First-principles data

PET-OMat-S (machine-learned potential) predicts that rhombohedral GeSn$_{5}$N$_{8}$ (space group R$\bar{3}$m) (remark: without LO-TO splitting) has an ω$_{max}$(Γ) of 710 cm⁻¹.
rigid-ion Morse (force field) gives rhombohedral ZnSnO$_{3}$ (space group R32) (remark: without LO-TO splitting) an ω$_{max}$(Γ) of 771 cm⁻¹.
DFT-LDA gives cubic TaH$_{2}$ (space group Fm$\bar{3}$m) (remark: without LO-TO splitting) an ω$_{max}$(Γ) of 1339 cm⁻¹.
PET-OMat-S (machine-learned potential) predicts that trigonal LiCu$_{2}$ (space group P$\bar{3}$m1) (remark: without LO-TO splitting) has an ω$_{max}$(Γ) of 410 cm⁻¹.
DFT (PBEsol) gives wurtzite GaAs (remark: without LO-TO splitting) an ω$_{max}$(Γ) of 264 cm⁻¹. When GaAs (P63mc) is measured, the highest zone-centre phonon is 267 cm⁻¹ (nanostructure, Raman scattering at room temperature).
DFT-LDA predicts that orthorhombic FeS$_{2}$ (remark: without LO-TO splitting) has an ω$_{max}$(Γ) of 494 cm⁻¹. Experimentally, it has a highest zone-centre phonon of 455 cm⁻¹ (Raman scattering).
MACE-MPA-0 (machine-learned potential) gives tetragonal RuNiCuAl (space group P4mm) (remark: without LO-TO splitting) an ω$_{max}$(Γ) of 270 cm⁻¹.
DFT (PBE) predicts that rhombohedral InGaPAs (space group R3m) (-1.5% equibiaxial strain in (0001)) (remark: without LO-TO splitting) has an ω$_{max}$(Γ) of 330 cm⁻¹.